First-principles data

When MnCo2Si (Fm-3m) is measured, the volume is 11.09 Å³/atom (diffraction). Within LAK, Heusler MnCo$_2$Si (space group Fm$\bar{3}$m, cubic) is found to have a V/N of 11.3 Å³ per atom.

Experiment gives Mn2SiO4 (Pnma) a volume of 11.62 Å³/atom (diffraction). Mn$_2$SiO$_4$ (space group Pnma, orthorhombic) was studied in vdW-DF3-opt2, where its V/N equals 11.5 Å³ per atom.

As measured, GaPd2 (Pnma) has a volume of 14.54 Å³/atom (diffraction). Within DFT (PBEsol), GaPd$_2$ (space group Pnma, orthorhombic) is found to have a V/N of 14.3 Å³ per atom.

HfAu3 (space group Pmmn) was studied in DFT (PBE), where its V/N equals 18.4 Å³ per atom.

Measurements on NiS (P63/mmc) find a volume of 13.60 Å³/atom (diffraction). α-NiS (space group P63/mmc) was studied in BEEF-vdW, where its V/N equals 14.0 Å³ per atom.

Experiment gives CdSe (P63mc) a volume of 28.05 Å³/atom (diffraction). Within revPBE, cubic CdSe (space group F$\bar{4}$3m, cubic) is found to have a V/N of 30.7 Å³ per atom.

In the lab, Li2GeO3 (Cmc21) shows a volume of 10.66 Å³/atom (diffraction). Li$_2$GeO$_3$ (space group Cmc2$_1$, orthorhombic) was studied in r2SCAN+rVV10, where its V/N equals 10.4 Å³ per atom.

When Co3CeB2 (P6/mmm) is measured, the volume is 11.23 Å³/atom (diffraction). Within LAK, Co$_3$CeB$_2$ (space group P6/mmm, hexagonal) is found to have a V/N of 11.7 Å³ per atom.

Bi$_4$GeTe$_7$ (space group P$\bar{3}$m1, trigonal) was studied in revPBE+D3, where its V/N equals 31.5 Å³ per atom.

Measurements on Pd3Hf (P63/mmc) find a volume of 15.57 Å³/atom (diffraction). D024 Pd$_3$Hf was studied in vdW-DF-cx, where its V/N equals 15.5 Å³ per atom.

In the lab, CuF2 (P21/c) shows a volume of 11.57 Å³/atom (diffraction). monoclinic CuF$_2$ was studied in r2SCAN+U, where its V/N equals 11.4 Å³ per atom.

As measured, RbTiO(PO4) (Pna21) has a volume of 13.91 Å³/atom (293 K, diffraction). RbTiO(PO4) (space group Pna21) was studied in DFT (r2SCAN), where its V/N equals 14.0 Å³ per atom.

Experimentally, Na2S (Fm-3m) has a volume of 23.39 Å³/atom (diffraction). antifluorite Na$_2$S was studied in DFT (PBEsol), where its V/N equals 22.9 Å³ per atom.

Measurements on Rh3Hf (Pm-3m) find a volume of 14.96 Å³/atom (diffraction). Within r2SCAN+rVV10, Cu3Au-type Rh$_3$Hf is found to have a V/N of 14.9 Å³ per atom.

Measurements on Cu3N (Pm-3m) find a volume of 13.87 Å³/atom (diffraction). Within DFT (r2SCAN), anti-ReO3 Cu$_3$N is found to have a V/N of 13.7 Å³ per atom.

Experimentally, SbTeI (C2/m) has a volume of 34.63 Å³/atom (diffraction). Within LAK, SbTeI (space group C2/m) is found to have a V/N of 40.1 Å³ per atom.

Experimentally, ZrCl2 (R3m) has a volume of 21.33 Å³/atom (diffraction). Within hybrid DFT (HSE06), 3R-ZrCl$_2$ is found to have a V/N of 24.7 Å³ per atom.

As measured, ThSi2 (P6/mmm) has a volume of 20.38 Å³/atom (diffraction). ThSi$_2$ (space group P6/mmm, hexagonal) was studied in DFT (r2SCAN), where its V/N equals 20.4 Å³ per atom.

Experiment gives AuCl3 (P21/c) a volume of 26.81 Å³/atom (diffraction). AuCl$_3$ (space group P2$_1$/c, monoclinic) was studied in optB86b-vdW, where its V/N equals 26.1 Å³ per atom.

Experiment gives FeNaO2 (Pna21) a volume of 13.60 Å³/atom (diffraction). Within DFT (PBEsol), beta-FeNaO$_2$ is found to have a V/N of 13.3 Å³ per atom.

When LaAlO3 (R-3c) is measured, the volume is 11.05 Å³/atom (diffraction). rhombohedral LaAlO3 (space group R-3c) was studied in optB88-vdW, where its V/N equals 11.1 Å³ per atom.

Experiment gives Nb3Se5Cl7 (P21/m) a volume of 24.81 Å³/atom (diffraction). Nb$_3$Se$_5$Cl$_7$ (space group P2$_1$/m, monoclinic) was studied in MS2, where its V/N equals 27.9 Å³ per atom.

tetragonal BaC$_2$ (space group I4/mmm, tetragonal) was studied in BEEF-vdW, where its V/N equals 23.6 Å³ per atom.

In experiments on Co3LuB2 (P6/mmm), the volume is 10.77 Å³/atom (diffraction). Co$_3$LuB$_2$ (space group P6/mmm, hexagonal) was studied in rev-vdW-DF2, where its V/N equals 10.5 Å³ per atom.